First-principles data

## trigonal HfSSe [P3m1]
PBE+D3(BJ) results
calculated bandgap: 0.19 eV

## GaAl3N4 [P-43m], -0.8% biaxial strain in the (001) plane
DFT-PBEsol results
calculated bandgap: 3.26 eV
experimental value: Al0.75Ga0.25N (alloy, wurtzite, P63mc): band gap = 5.25 eV (film, 300 K, deep-UV photoluminescence)

## trigonal LaYO3 (lanthanum yttriate) [P3m1]
GW (G0W0 from PBE) results
calculated bandgap: 5.70 eV

## orthorhombic iridium palladium silicide IrPdSi2 [Pmc2_1]
DFT-PBEsol results
calculated bandgap: 0.00 eV

## hcp elemental lithium [P6_3/mmc], +1% uniaxial strain along [11-20]
AM05 results
calculated bandgap: 0.00 eV
experimental value: unstrained Li (phase not stated): band gap = 0 eV (a metal, no gap)

## rhombohedral gallium aluminum oxide GaAlO3 [R3], +2.25% biaxial strain in the (0001) plane
HSE06@PBE results
calculated bandgap: 4.76 eV
experimental value: GaAlO3 (alloy, R-3c): band gap = 6.45 eV (film, XPS energy-loss onset)

## orthorhombic Pb3SO6 [Cmcm]
DFT (LDA) results
calculated bandgap: 2.25 eV

## rhombohedral CoPd intermetallic [R-3m], at 6 GPa
DFT-r2SCAN results
calculated bandgap: 0.00 eV
experimental value: Pd0.5Co0.5 (alloy) at ambient pressure: band gap = 0 eV (metallic, no gap)

## monoclinic HfZrN2O [Cm], +1.5% biaxial strain in the (010) plane
HSE06@PBE results
calculated bandgap: 3.04 eV

## MoS2 (moly disulfide), isolated sheet, on the lattice of MoSe2
DFT-r2SCAN results
calculated bandgap: 0.77 eV

## orthorhombic titanium tungsten oxide TiWO5 [Amm2]
DFT-r2SCAN results
calculated bandgap: 0.00 eV

## orthorhombic FePt2Mn intermetallic [Pmmm]
DFT (LDA) results
remark: not the ground state
calculated bandgap: 0.00 eV

## cubic K2PbF6 (potassium hexafluoroplumbate(IV)) [Fm-3m]
DFT-PBEsol results
calculated bandgap: 3.62 eV

## tetragonal ordered Mg0.5Zn0.5O [P-4m2], +0.75% biaxial strain in the (001) plane
HSE06@PBE results
calculated bandgap: 3.59 eV
experimental value: Mg0.5Zn0.5O (alloy): band gap = 4.5 eV (film, metastable solid solution)

## ottemannite ditin trisulfide
DFT-r2SCAN results
calculated bandgap: 0.71 eV
experimental value: band gap = 1.1 eV (single crystal, 300 K, indirect, XPS and IPES)

## WMoO6 [Amm2], at 1.5 GPa
HSE06@PBE results
calculated bandgap: 2.99 eV